Formula, Space group, Case, Functional, Volume [Å³/atom], expt.
rock salt CaO, Fm3̄m, +1.6% uniaxial strain along [110], LDA, 13, "unstrained CaO (Fm-3m): volume 13.92 Å³/atom (300 K, diffraction)"